First-principles data

We ran DFT-r2SCAN on tetragonal GaAgSi2P4 (No. 82) and found that its shear modulus G is 53 GPa and its Young's modulus (Y) is 134 GPa.
When cubic ThBeO3 (No. 221) is calculated with DFT-r2SCAN, the shear modulus G is 153 GPa and the Young's modulus (Y) is 381 GPa.
When orthorhombic CdHgAs2P2 (No. 21) is calculated with r²SCAN+rVV10, the shear modulus G is 23 GPa and the Young's modulus (Y) is 60 GPa.
We ran r²SCAN+rVV10 on orthorhombic PtPdBe6Te8 (No. 25) and found that its shear modulus G is 22 GPa and its Young's modulus (Y) is 59 GPa.
When triclinic SrMnC2O6 (No. 2) is calculated with r²SCAN+U, the shear modulus G is 32 GPa and the Young's modulus (Y) is 85 GPa.
When orthorhombic MnLa3O7 (No. 63) is calculated with DFT-r2SCAN, the shear modulus G is 56 GPa and the Young's modulus (Y) is 146 GPa.
When tetragonal PtHo2SrO5 (No. 127) is calculated with DFT-r2SCAN, the shear modulus G is 51.8 GPa and the Young's modulus (Y) is 140 GPa.
When tetragonal Al2GaTlAs4 (No. 82) is calculated with r²SCAN+rVV10, the shear modulus G is 38 GPa and the Young's modulus (Y) is 97 GPa.
When Ca6Pd3PtO12 (P-1) is calculated with DFT-r2SCAN, the shear modulus G is 48 GPa and the Young's modulus (Y) is 127 GPa.
We ran DFT-r2SCAN on hexagonal Sc3B4O (No. 187) and found that its shear modulus G is 142 GPa and its Young's modulus (Y) is 341 GPa.
We ran DFT-r2SCAN on half-Heusler AlLiGe and found that its shear modulus G is 59 GPa and its Young's modulus (Y) is 134 GPa.
When hexagonal RhGa2Cu3O6 (No. 193) is calculated with r²SCAN+U, the shear modulus G is 58 GPa and the Young's modulus (Y) is 155 GPa.
When tetragonal Bi2Mo3 (No. 139) is calculated with DFT-r2SCAN, the shear modulus G is 23 GPa and the Young's modulus (Y) is 61 GPa.
When tetragonal Be2CuBS4 (No. 82) is calculated with DFT-r2SCAN, the shear modulus G is 68 GPa and the Young's modulus (Y) is 170 GPa.
We ran DFT-r2SCAN on PbZnF6 (R-3) and found that its shear modulus G is 24 GPa and its Young's modulus (Y) is 54 GPa.
We ran DFT-r2SCAN on B2 AlRu and found that its shear modulus G is 116 GPa and its Young's modulus (Y) is 297 GPa. In the lab, it shows a shear modulus of 106 GPa (polycrystal, experimental column of Table 8) and a Young's modulus of 271 GPa (polycrystal, experimental column of Table 8).